Calculations on B11 TiAu (P4/nmm) (+2.4% uniaxial strain along [001], other dimensions held) with r²SCAN (remark: without LO-TO splitting) yield a highest Γ-point phonon frequency of 276 cm^-1. Calculations on NaLuTe2 (No. 166) with AM05 yield a directionally averaged hole effective mass (harmonic mean) of 0.283 m_e. Calculations on SnHgS2 (No. 166) with GGA-PBEsol (remark: doubtful: the gap is so narrow that the bands may be crossed or inverted) yield a calculated lowest direct band-gap energy E_dir of 0.459 eV. With HSE, we obtain for RbLi2SbBr6 (No. 148) a calculated electronic band gap of 3.70 eV. Calculations on Al2B3As3Sb2 (No. 44) with r²SCAN yield a lowest optical phonon frequency at Γ (imaginary shown as negative) of 60.66 cm^-1. With HSE, we obtain for MoCdInF6 (No. 149) a calculated electronic band gap of 3.06 eV. With LDA, we obtain for Sr2Ni2Ru2Si3Ge (No. 5) a density of states within about 0.2 eV of the Fermi energy of 0.405 states/eV per atom. Experiment gives unstrained AgInTe2 (I-42d) a volume of 33.02 Å³/atom (diffraction). With r²SCAN, we obtain for chalcopyrite silver indium ditelluride (-2.4% biaxial strain in the (100) plane) an atomic volume of 33.5 Å3/atom. Calculations on B2PAs (No. 115) (+1.5% biaxial strain in the (100) plane, other dimensions held) with HSE yield an average nearest-neighbour interatomic distance of 2.012 Å, a shortest As–neighbor distance in the first coordination shell of 2.060 Å and a first-shell As bond distance (max.) of 2.072 Å. Calculations on Ba2Zn2Sb2O (No. 194) (on the lattice of Sr2Zn2Sb2O) with r²SCAN yield a calculated lowest direct band-gap energy E_dir of 1.209 eV. Calculations on MgZnGeSeS3 (No. 1) with HSE yield a calculated electronic band gap of 3.12 eV. With r²SCAN, we obtain for Be3HgTe4 (No. 215) (-1.5% biaxial strain in the (110) plane) a mass density of 6.100 g/cm³, an average nearest-neighbour interatomic distance of 2.498 Å, a shortest Hg–neighbor distance in the first coordination shell of 2.730 Å, a first-shell Hg bond distance (max.) of 2.737 Å and an ε_zz (z normal to the (110) plane) of 1.069 %.